Computed values

PBEsol predicts that Hf1 N3 Zr2 (space group P6̄m2) (-0.5% biaxial strain in the (0001) plane) has a volume of 12 Å³/atom.

r2SCAN predicts that B2 CsCl has a volume of 35 Å³/atom. When CsCl (Pm-3m) is measured, the volume is 35.04 Å³/atom (diffraction).